DFT results

Crystal	Symmetry	Case	Functional	Remark	Result	observed
TaCr2BC	Pmc21, No. 26	-	MACE-MPA-0 (machine-learned potential)	-	atomic volume 10.0 Å³ per atom	-
LiCuAl2Se2S2	C2, No. 5	-	HSE06	-	atomic volume 20.6 Å³ per atom	-
Sr3Ti2O7	Imm2, No. 44	on the lattice of Ca3Ti2O7	r2SCAN-L	-	theoretical bandgap 2.07 eV	unstrained Sr3Ti2O7 (I4/mmm): band gap 3.44 eV (powder, 295 K, diffuse reflectance)
LiLuTe2	R-3m	-	HSE06	-	lattice constant a 4.273 Å; lattice constant c 21.05 Å; crystallographic density D_x 6.544 g/cc; average nearest-neighbor distance 3.025 Å	-
Zr2AuGa3	R-3m, No. 166	-	HSE06	-	DOS near E_F (about ±0.2 eV) 0.324 states/eV per atom	-
NaLiMoO4	I-4, No. 82	-	PET-OMat-S (machine-learned potential)	without LO-TO splitting	highest optical phonon frequency at Γ 828 cm⁻¹	-
Ta4NbGa3	I4/mmm	-	MACE-MPA-0 (machine-learned potential)	-	enthalpy of formation -0.14 eV/atom	-
α-Bi2O3	P21/c	+4.5% biaxial strain in the (001) plane, other dimensions held	HSE06	-	theoretical E_g^dir 3.678 eV	unstrained Bi2O3 (β, tetragonal, P-421c): band gap 2.58 eV
MgHg5S6	R32, No. 155	-	SevenNet-l3i5 (machine-learned potential)	without LO-TO splitting	highest optical phonon frequency at Γ 308 cm⁻¹	-
RbRuO3	R-3m, No. 166	-	SevenNet-l3i5 (machine-learned potential)	-	G_VRH 17.99 GPa; E_Hill 48.62 GPa; Poisson's ratio (Voigt–Reuss–Hill average) 0.351; polycrystalline P-wave velocity 3.984 km/s; polycrystalline transverse sound velocity 1.910 km/s; elastic Debye temperature θ_D 254.8 K	-
Zn5HgS4Se2	P3m1, No. 156	-	r2SCAN	-	enthalpy of formation -0.79 eV/atom	-
Ga2AlAs3	Cm, No. 8	-	r2SCAN	-	average As-site bond length (4 nearest neighbors) 2.456 Å	-